Compound; Space group; Case; measured; Theory; Remark; Result
ordered In0.5Ga0.5Te; No. 166; Hg_Ga, 1 in 7; -; PBEsol; -; substitution energy E_sub 0.13 eV
gamma-Si3N4; Fd-3m; -; Si3N4 (P63/m): volume 10.39 Å³/atom (150 K, diffraction); PET-MAD-S 1.6 (machine-learned potential); -; volume 8.2 Å3/atom
As2 Ba2 Cd1 (100); No. 36; 9.1 Å film; -; PBE; -; electron affinity 2.84 eV
Co2 Fe1 (001); No. 63; 10.2 Å film; -; vdW-DF-cx; -; "density of states within about 0.2 eV of the Fermi energy 1.146 states/eV per atom; spin polarisation near the Fermi level -46.58 %; maximum spin magnetic moment on a single atom 2.698 Bohr magnetons"
As3 In8 P1 Sb4; No. 156; -; -; PET-OMAD-S (machine-learned potential); -; "Hill shear modulus 20.27 GPa; Young's modulus E in the Hill approximation 53.08 GPa; c11 73.40 GPa; c12 35.87 GPa; c13 27.29 GPa; c33 90.61 GPa"
Al2 Ni1; No. 15; -; -; PBE; -; "density of states within about 0.4 eV of the Fermi energy 0.348 states/eV per atom; Drude plasma energy ħω_p averaged over directions 4.182 eV; directionally averaged resistivity–mean free path product 16.61 10⁻¹⁶ Ω m²; alloy formation energy referenced to the Fm-3m phases of aluminum and nickel -360.5 meV per atom"
ordered GeAs0.5P0.5; No. 8; freestanding sheet, 1 layer; -; LDA; -; calculated band-gap energy 1.41 eV
As1 Bi2 Ga3; No. 44; -; -; PET-MAD-S 1.6 (machine-learned potential); -; ΔHf -0.13 eV atom⁻¹
Cu1 In1 O4 Sn1; No. 74; -; -; PBEsol; -; "density of states within about 0.4 eV of the Fermi energy 0.221 states/eV per atom; spin polarisation near the Fermi level -26.08 %; maximum spin magnetic moment on a single atom 0.180 Bohr magnetons"
Al7 S2 Se6 Sn1; No. 8; far pair; -; rev-vdW-DF2; doubtful: it includes the strain energy of another functional's geometry; binding energy Eb of the defect pair (negative for attraction) -0.012 eV
In2SeS; P3m1; sheet, 2 layers; -; HSE06@PBE; -; electron affinity 4.32 eV
C2 Ge1 Si4 Sn1; No. 156; -; -; PET-MAD-S 1.6 (machine-learned potential); -; volume 16.7 Å3/atom
Al1 As2 B1 (11-20); No. 160; 16.4 Å film; -; HSE06; -; electron affinity 4.19 eV
Cu9 Ni1; No. 187; -; -; r2SCAN; -; "density of states within about 0.4 eV of the Fermi energy 0.417 states/eV per atom; spin polarisation near the Fermi level -14.67 %; maximum spin magnetic moment on a single atom 0.308 Bohr magnetons"
SnSiO4; P21; neutral O vacancy (site 2 of 4), 24-atom cell, from the pure elements; -; PBEsol; -; defect formation enthalpy ΔHf 3.51 eV
ordered AlAs0.5P0.5; No. 26; -; -; SevenNet-l3i5 (machine-learned potential); -; volume 22.0 Å3/atom
Nb3Mo4; C2/m; (001) surface, 14.2 Å film; -; r2SCAN+rVV10; -; density of states within about 0.2 eV of the Fermi energy 0.745 states/eV per atom
Sc3AlO6; R3; -; -; MACE-MPA-0 (machine-learned potential); -; volume 11.1 Å3/atom
SnSi2; C2/m; (100) surface, 12.3 Å film, hydrogen-capped; -; PBE; -; "nucleus-to-nucleus film thickness excluding hydrogen atoms 10.13 angstrom; d_min (non-H atoms only) 2.352 angstrom"
N3 Sc2 Y1; No. 139; C_N (next to 5 Sc and 1 Y), 1 in 15; -; r2SCAN; -; "a-axis length 3.314 angstrom; c-axis lattice parameter 13.91 angstrom; average distance from the dopant site to its 6 nearest neighbors 2.362 angstrom; per-atom volume change ΔV/V0 0.775 %"
zinc-blende ZnS (110); No. 216; 3.9 Å film; ionisation energy 7.5 eV ((110) face, photoemission); LDA; -; ionization energy 6.38 eV
Ca2As5P; Cm; -; -; TPSS; doubtful: it includes the strain energy of another functional's geometry; ΔHf -0.63 eV atom⁻¹
tetragonal Sr2NiMoO6; -; N_O (4-fold site), 16.7% N; -; mBJ; -; "total spin moment per cell 1 Bohr magnetons; maximum spin magnetic moment on a single atom 1.137 Bohr magnetons"
ordered GaAs0.2Sb0.8 (100); No. 44; 4.3 Å film; -; PBE; -; surface energy 0.37 J/m2